At the PET-MAD-S 1.6 (machine-learned potential) level, Ba2Zn4Bi3P (C222) (remark: doubtful: it relaxed to a cell whose proportions differ from the given one's by over 8%; without LO-TO splitting) shows an ω_max(Γ) of 212 cm^-1.
According to r2SCAN, InCu4Lu (No. 216) has a DOS near E_F (about ±0.2 eV) of 0.102 states/eV per atom, a G_VRH of 62.36 GPa, an E_VRH of 159.7 GPa, an elastic stiffness c11 of 191.2 GPa, an elastic stiffness c12 of 86.45 GPa and an elastic stiffness c44 of 70.07 GPa.
At the HSE06 level, Cd2Zr (No. 70) (at the lattice parameters of ZrSn2) shows a calculated band gap of 0.00 eV.
At the DD-PBE0 level, AuLaSe2 (No. 12) (at the lattice parameters of LaAuS2) shows a calculated direct gap E_g,dir of 1.995 eV.
At the PBEsol level, ordered Ba0.5Ca0.5Au (No. 123) shows a DOS near E_F (about ±0.2 eV) of 0.712 states/eV per atom, a G_VRH of 18.40 GPa, an E_VRH of 48.70 GPa, an elastic stiffness c11 of 62.41 GPa, an elastic stiffness c12 of 35.14 GPa and an elastic stiffness c13 of 35.54 GPa.
At the PBEsol level, Sn4NiPd (No. 123) shows an elastic stiffness c33 of 128.1 GPa, an elastic stiffness c44 of 23.63 GPa, a directionally averaged bare plasma frequency of 6.107 eV, an ω_p (basal plane) of 6.155 eV, a Drude ħω_p (c-axis component) of 6.008 eV and a direction-averaged resistivity scaling figure of merit (ρ_0λ) of 11.99 10⁻¹⁶ Ω m².
According to PBEsol, Pt2YCa (No. 123) (+1.5% strain applied along the [001] axis) has a DOS near E_F (about ±0.2 eV) of 0.437 states/eV per atom, a strain energy of 1.348 meV per atom and an applied uniaxial stress (σ > 0 for tension) of 1.350 GPa.
At the PET-OMat-S (machine-learned potential) level, ordered CGe0.5Si3.5 (No. 44) shows a formation energy per atom of 0.27 eV atom⁻¹.
At the AK13 level, davemaoite (calcium metasilicate) (No. 221) (+2% axial strain along [001] at fixed cross-section) shows a calculated direct gap E_g,dir of 5.660 eV.
At the LDA level, Ga2Mg (No. 166) shows a DOS near E_F (about ±0.2 eV) of 0.456 states/eV per atom and a ⟨v_F⟩ of 9.442 10⁵ m/s.
At the r2SCAN level, Zn2Mg4S4TeSe (No. 8) shows a static k value of 7.5.
At the HSE06 level, SnPb2S3 (No. 71) (+1.5% equibiaxial strain in (010)) shows a lattice parameter a of 4.246 Å, a b of 5.900 Å, a lattice parameter c of 12.75 Å, a ρ of 6.544 g/cm^3, a ⟨d_NN⟩ of 2.950 Å and a smallest first-neighbour distance of lead of 2.951 Å.
At the PBEsol level, TaPdCu4 (F-43m) (remark: without LO-TO splitting) shows an ω_max(Γ) of 391 cm^-1.
At the optB88-vdW level, 4H-tin disulfide (+1.5% shear deformation between [1-100] and [11-20]) shows a calculated band gap of 0.76 eV. Measurements on unstrained SnS2 (4-layer polytype, P63mc) find a band gap of 2.22 eV (optical absorption).
According to r²SCAN+D3(BJ)-ATM, TaHf2Se4Te2 (No. 156) (-0.5% strain applied along the [1-100] axis) has an average volume per atom of 26.0 A^3/atom.
At the MACE-MPA-0 (machine-learned potential) level, ZrLiNO (No. 187) shows an average volume per atom of 12.5 A^3/atom.
According to vdW-DF2, PdSrH4 (No. 71) (+1.5% shear deformation between [001] and [100]) has a calculated band gap of 1.88 eV.
At the LDA level, ordered Ge0.625Si0.375 (No. 8) (-1% equibiaxial strain in (010)) shows a strain energy of 2.553 meV per atom and a mean in-plane normal stress in the tension-positive convention of -1.885 GPa.
According to SevenNet-0 (machine-learned potential), Na3AgI3Br (Pm-3m) has an incompressibility of 19 GPa.
At the r2SCAN level, Sr2Ge4Te5S (No. 12) shows a hole effective mass m_h* harmonically averaged over directions of 0.152 m0.
At the HSE06 level, NiPt2W (No. 119) shows a DOS near E_F (about ±0.2 eV) of 0.445 states/eV per atom and a ⟨v_F⟩ of 5.555 10⁵ m/s.
At the WC level, Rb3InH6 (Fm-3m) shows an effective mass of electrons of 0.33 m0.
According to MACE-MPA-0 (machine-learned potential), Ba3SiSe3SO (No. 8) has an average volume per atom of 30.5 A^3/atom.
At the HISS level, SnTi3 (No. 221) (remark: without LO-TO splitting) shows an ω_max(Γ) of 272 cm^-1.